Computed values

TiNbAlC in P-3m1
functional: SCAN
density of states N(E) averaged over approximately EF ± 0.4 eV: 0.318 states/eV per atom

AgCuCoGe in F-43m, pressurized to 10 GPa
functional: PBE
remark: doubtful
net magnetic moment μ: 0.1 μB/atom

In2GaSe2S in Cm
functional: PET-OMat-S+D3(BJ) (machine-learned potential)
volume per atom: 27 Å³ per atom

B2NSb in P-6m2
functional: rev-vdW-DF2
volume per atom: 16 Å³ per atom

Na2Cu2TeO6 in C2/m
functional: PBE0
net magnetic moment μ: 0.0 μB/atom

PbSi5N8 in Pm
functional: PBE
remark: doubtful: it includes the strain energy of another functional's geometry
ΔEf: -0.6 eV/atom

In2GaAlSb4 in Pmm2, uniaxially strained by -1% along [010]
functional: LDA
volume per atom: 31 Å³ per atom

Pb2SnTiO6 in R3m
functional: MACE-MPA-0 (machine-learned potential)
volume per atom: 14 Å³ per atom

SnWS5 in C2, shear strain of +4.5% between the [010] and [100] directions
functional: PBE
remark: doubtful: the cells may differ in a second way, such as a distortion that only some of them made, so their differences needn't come from the stated change
orientationally averaged effective hole mass (harmonic average): 0.951 m_e

CuTaO3 in Cmcm
functional: PW91
remark: doubtful: it relaxed to a cell whose proportions differ from the given one's by over 8%
lowest optical-branch frequency at the BZ center (negative for an imaginary mode): 36.34 cm⁻¹

stannite Cu2HgGeS4 in I-42m, +1.5% uniaxial strain along [110]
functional: SevenNet-0+D3(BJ) (machine-learned potential)
volume per atom: 20 Å³ per atom
experiment: unstrained Cu2HgGeS4 (I-42m): volume 19.84 Å³/atom (diffraction)

Si2GeO6 in C222, (010) biaxial strain, ε = -2%
functional: PBE+D3(BJ)
total energy per atom referenced to zero strain: 6.196 meV atom⁻¹
mean in-plane stress (negative in compression): -3.379 GPa

Li2NbBiO6 in R3, (0001) biaxial strain, ε = +3.6%
functional: PBEsol
ε⊥ (normal to the (0001) plane): -0.242 %

Ti3V2N5 in R-3m, pressurized to 20 GPa
functional: r2SCAN
volume per atom: 9 Å³ per atom

Ta2VOs in Fm-3m
functional: r2SCAN
density of states N(E) averaged over approximately EF ± 0.2 eV: 0.607 states/eV per atom
average Fermi velocity: 4.601 10⁵ m/s

ordered Sc0.5In0.5N in R-3m, uniaxially strained by +0.75% along [0001]
functional: PBE
static dielectric constant κ: 51

SrCaSn2O6 in Pmma, Pmma order with 33% unlike pairs
functional: r2SCAN
volume per atom: 13 Å³ per atom

MoCo3GeSi3 in R3
functional: PET-OMat-S (machine-learned potential)
volume per atom: 12 Å³ per atom

InB2N3 in Cmc21, (100) biaxial strain, ε = +1.5%
functional: PET-OMAD-S (machine-learned potential)
remark: without LO-TO splitting
highest optical phonon frequency at Γ: 1002 cm⁻¹

GeBi2Te4 in R-3m
functional: optB88-vdW
volume per atom: 33 Å³ per atom
experiment: volume 29.61 Å³/atom (diffraction)

Y3Sc3FeSb2 in Amm2, +2% uniaxial strain along [010]
functional: PBEsol
density of states N(E) averaged over approximately EF ± 0.2 eV: 1.060 states/eV per atom
total energy per atom referenced to zero strain: 2.346 meV atom⁻¹
uniaxial tensile stress (negative in compression): 1.571 GPa

ordered Ge0.125Si0.875 in C2/m, (010) biaxial strain, ε = -1.5%
functional: GFN1-xTB (tight binding)
theoretical bandgap energy: 0.2 eV

Fe2Co3Ni3 in Fmmm, -4.5% uniaxial strain along [010], other dimensions held
functional: EAM (force field)
total energy per atom referenced to zero strain: 14.01 meV atom⁻¹
uniaxial tensile stress (negative in compression): -9.124 GPa

AlB5N6 in P-62m
functional: r2SCAN+D3(BJ)
ΔEf: -1.2 eV/atom

Tl2SnGeCl6 in Pm
functional: SevenNet-0 (machine-learned potential)
Hill-averaged shear modulus GH: 3.18 GPa
E_VRH: 8.59 GPa
Hill-averaged Poisson ratio: 0.349
isotropic aggregate VP: 1.843 km s⁻¹
polycrystalline transverse sound velocity: 0.887 km s⁻¹
ΘD (elastic): 92.21 K

ordered Si2.5Ge0.5N4 in Pm, uniaxially strained by -1.5% along [100]
functional: GFN1-xTB (tight binding)
orientationally averaged effective hole mass (harmonic average): 1.680 m_e

HfVS4 in C2/m, without spin polarization
functional: LDA
volume per atom: 18 Å³ per atom

glaserite K3NaS2O8
functional: PBEsol
lowest optical-branch frequency at the BZ center (negative for an imaginary mode): 36.06 cm⁻¹
direction-averaged optical dielectric constant: 2.371
zero-frequency electronic refractive index (directional average): 1.540
optical anisotropy Δn (ne − no): 0.014
experiment: refractive index 1.499 (powder, at 589 nm, along c, grain immersion), size of the birefringence 0.006 (glaserite)

cristobalite-type boron phosphate
functional: r2SCAN
volume per atom: 11 Å³ per atom
experiment: volume 10.38 Å³/atom (diffraction)

InZrCN in P4/mmm
functional: rSCAN
remark: doubtful: it includes the strain energy of another functional's geometry
ΔEf: -0.3 eV/atom

MgLa2WO6 in R-3, (11-20) biaxial strain, ε = +1.2%
functional: r2SCAN
c-axis length: 13.03 Å
crystallographic density Dx: 7.656 g/cc
average nearest-neighbor distance: 2.106 Å
shortest Mg–X distance (X in the first shell): 2.062 Å
maximum first-shell Mg–neighbour separation r_max: 2.086 Å
ε⊥ (normal to the (11-20) plane): -1.019 %

NaH2OCl in Cmcm
functional: HSE06
theoretical bandgap energy: 6.7 eV